1. SrTi2O5 (space group Pnma), (100) surface: r2SCAN surface energy γ 0.78 J m-2
2. InAl2N3 (space group Cmc21): r2SCAN with independent particles and HSE06's gap, at long wavelengths long-wavelength birefringence in the independent-particle approximation 0.027, index of refraction n(λ → ∞) at the independent-particle level 2.15
3. hexagonal delafossite copper scandium oxide: r2SCAN V/N 12.7 A^3/atom; vs measured: volume 12.74 Å³/atom (290 K, diffraction)
4. LiTi2S4 (space group C2/m, no. 12): anisotropic Eliashberg theory in r2SCAN superconducting transition temperature from anisotropic Eliashberg theory in r2SCAN, including any correction for spin-orbit coupling 0.6 K
5. YCuSb2 (space group P4/nmm): r2SCAN+rVV10 intermediate principal plasma energy normalized to the largest 1, planar-surface αs 45 %, T_vis (daylight, 200 nm thick film) 0.00 %, −Re(ε)/Im(ε) at a wavelength of 555 nm 0.00, reflectance at 555 nm 49 %, reflectance contrast between polarisations at 555 nm 4 points
6. WTeSe (space group C2/m, no. 12): r2SCAN+rVV10 net magnetic moment μ 0.00 μ_B/atom
7. Pd5Te2 (space group C2/m), (11-1) surface: r2SCAN (remark: perhaps lowered by a distortion) surface energy γ 0.70 J m-2
8. Ni2GaS3 (space group Cc, no. 9), wavelength: 633, thickness: 10: PBEsol, for the best-conducting or the mean polarisation (remark: above a zero of ε1 at 2.21 eV that is too damped to count) lowest plasmon energy for the electric field along the most conductive direction or averaged over directions 20.97 eV